When hexagonal nickel niobium selenide NiNb₄Se₈ (P6₃/mmc, hexagonal) is calculated with DFT-r2SCAN (remark: with most of the surface rearranged), the area fraction of {0001} facets in the Wulff shape is 45 %.
When trigonal Li₈Zr₄AsN₇ (P3m1, trigonal) is calculated with DFT-r2SCAN, the volume is 11.3 A^3/atom.
When Pd8BrF15 (R3) is calculated with r²SCAN0, the theoretical E_gap is 3.79 eV.
We ran DFT-r2SCAN on the (110) surface of HfZn2Al (P4/mmm) and found that its surface energy per unit area is 1.91 J m⁻².
We ran r²SCAN+rVV10 on orthorhombic mercury beryllium telluride HgBe₂Te₃ (Pmn2₁, orthorhombic) and found that its crystal density is 6.41 g/cc, its E_hull (compound itself excluded from the hull) is 46 meV atom⁻¹ and its cohesive energy (E_coh) is 2.99 eV/atom.
We ran r²SCAN+rVV10 on monoclinic ScSbO₄ (P2₁/c, monoclinic) and found that its crystal density is 5.44 g/cc, its E_hull (compound itself excluded from the hull) is -80 meV atom⁻¹ and its cohesive energy (E_coh) is 5.69 eV/atom.
When monoclinic WRe₃ON₇H₄ (Pm, monoclinic) is calculated with the RPA on parting layers (on PBEsol's orbitals, with r²SCAN's spacing and relaxation), the E_exf (RPA) is 109.9 meV/Å².
When orthorhombic strontium iron oxide Sr₆Fe₄O₁₃ (Cmmm, orthorhombic) is calculated with r²SCAN+U, the incompressibility is 129 GPa.
We ran r²SCAN+rVV10 on a neutral Te-site vacancy in orthorhombic InIr₃Te₂S₃ (P2₁2₁2₁, orthorhombic) (Te-rich) and found that its formation energy E_f is 3.51 eV.
When rhombohedral calcium aluminum niobium oxide Ca₂AlNbO₆ (R3, rhombohedral) is calculated with DFT-r2SCAN, the incompressibility is 151 GPa.
When Ga5Al3SiO14 (R3) is calculated with DD-r²SCANH with spin-orbit coupling, the theoretical E_gap is 7.14 eV.
We ran r²SCAN+U on triclinic Ca₂Cu₆Pt₇AuO₂₄ (P1̄, triclinic) and found that its theoretical E_gap is 0.00 eV.
We ran DFT-r2SCAN on rhombohedral magnesium aluminum oxide MgAl₁₀O₁₆ (R3m, rhombohedral) and found that its shear modulus is 113 GPa and its elastic modulus (E) is 287 GPa.
We ran an estimate of Ce³⁺'s light (r²SCAN+U ΔSCF and a learned potential's force constants, scaled to measurement) on rhombohedral lutetium yttrium oxide Lu₃YO₆ (R3, rhombohedral) and found that its est. Ce(III) 5d-to-4f transition energy in emission is 2.46 eV.
We ran DD-r²SCANH with spin-orbit coupling on Hg₂Ta₂O₇ pyrochlore and found that its theoretical E_gap is 2.27 eV. When it is measured, the band gap is 1.8 eV (n-type electrode).
We ran DFT-HSE06 on triclinic CaY₁₅In₁₅SiO₄₈ (P1, triclinic) and found that its volume is 12.7 A^3/atom.
When orthorhombic strontium zincate (Pnma, orthorhombic) is calculated with DFT-HSE06, the formation energy is -2.15 eV/atom.
We ran DFT-r2SCAN on tetragonal BaLaThSc₂Si₂S (P4/nmm, tetragonal) (remark: the magnetic order is undecided) and found that its maximum local magnetic moment is 0.29 Bohr magnetons, its saturation magnetic polarisation Js is 0.00 T, its modulus of the electron spin polarization P(EF) is 0.00 % and its energy gain of the FM state over the most stable alternative spin configuration is -2.1 meV per magnetic atom.
We ran r²SCAN+U on Bi2Mg6O9 (Aem2) and found that its shear modulus is 63 GPa and its elastic modulus (E) is 156 GPa.
We ran r²SCAN+rVV10 on chalcopyrite CuAlS2 (I-42d) and found that its crystal density is 3.53 g/cc, its E_hull (compound itself excluded from the hull) is -53 meV atom⁻¹ and its cohesive energy (E_coh) is 4.48 eV/atom. In experiments on it, the density is 3.47 g/cm³ (chalcopyrite).
We ran DFT-r2SCAN on tetragonal KPd₄Se₂F₄ (P4̄2m, tetragonal) and found that its crystal density is 5.65 g/cc, its E_hull (compound itself excluded from the hull) is 52 meV atom⁻¹, its cohesive energy (E_coh) is 3.61 eV/atom and its density of states at the Fermi energy is 0.36 per eV per atom.
We ran vdW-DF3-opt2 on rhombohedral indium tantalum sulfide In₃Ta₂S₄ (R3̄m, rhombohedral) and found that its formation energy is -0.85 eV/atom.
We ran DFT-r2SCAN on Sc₂GaC MAX phase and found that its shear modulus is 56 GPa and its elastic modulus (E) is 139 GPa.
When 1T-TiTe2 (P-3m1) is calculated with r²SCAN+rVV10, the crystal density is 6.14 g/cc, the E_hull (compound itself excluded from the hull) is -35 meV atom⁻¹, the cohesive energy (E_coh) is 4.14 eV/atom and the density of states at the Fermi energy is 0.42 per eV per atom. In the lab, it shows a density of 6.26 g/cm³ (CdI2 type, X-ray diffraction) and a cohesive energy of 3.84 eV per atom (heats of formation).